Formula & Space group & System & Functional & Remark & Result & lab value \\
\hline
Cs2NaFeF6 & Fm-3m, No. 225 & under biaxial strain of -3% in the (001) plane & SevenNet-0 (machine-learned potential) & - & atomic volume 17.1 Å^3/atom & unstrained Cs2NaFeF6 (Fm-3m): volume 16.68 Å³/atom (diffraction) \\
CoPdNi2 & Pmm2, No. 25 & under biaxial strain of -1.2% in the (010) plane & GGA-PBEsol & - & electronic density of states near the Fermi level (within about 0.2 eV) 1.396 states/eV per atom; Fermi-surface average of v_F 2.210 10⁵ m/s; spin polarization near the Fermi level -78.27 %; largest local spin magnetic moment μ_spin 1.783 Bohr magnetons; E_strain 4.179 meV atom⁻¹; mean biaxial stress (tension positive) -4.955 GPa & - \\
LuSc2N3 & Immm & +1.6% uniaxial strain along [001] & GGA-PBE & - & atomic volume 12.3 Å^3/atom & - \\
Pt3Cd3Ga2 & Pmm2, No. 25 & in the unit cell of Pt3Zn3Ga2 & GGA-PBE & - & electronic density of states near the Fermi level (within about 0.2 eV) 0.428 states/eV per atom & - \\
Hg5STe4 & R3m & - & LAK & - & electronic density of states near the Fermi level (within about 0.2 eV) 0.047 states/eV per atom & - \\
PtAs2O6 & P-31m & - & GGA-PBE & - & electronic density of states near the Fermi level (within about 0.2 eV) 0.365 states/eV per atom & - \\
TlCrW2O8 & P-3m1, No. 164 & - & r²SCAN & - & largest local spin magnetic moment μ_spin 2.810 Bohr magnetons & - \\
Ni2ZnGa & Pmm2, No. 25 & - & GGA-PBE & - & lattice parameter a 2.833 Å; lattice parameter b 5.973 Å; length of lattice vector c 8.702 Å; ρ 8.540 g/cm³; mean NN distance 2.498 Å; shortest Ga nearest-neighbour distance 2.475 Å & - \\
Bi2Te3 & - & sheet, +3% uniaxial strain along a shortest lattice vector & GGA-PBEsol & doubtful & harmonic mean of the directional hole effective masses 0.351 m0 & - \\
ScTaO4 & P-4m2 & - & GGA-PBEsol & - & atomic volume 10.4 Å^3/atom & - \\
Mg4S2SeTe & P3m1, No. 156 & - & GGA-PBEsol & - & ΔE_f -1.19 eV atom⁻¹ & - \\
CuPt-type In0.5Al0.5P & - & under biaxial strain of -3.6% in the (0001) plane & GFN1-xTB (tight binding) & - & E_strain 27.46 meV atom⁻¹; mean biaxial stress (tension positive) -5.358 GPa & - \\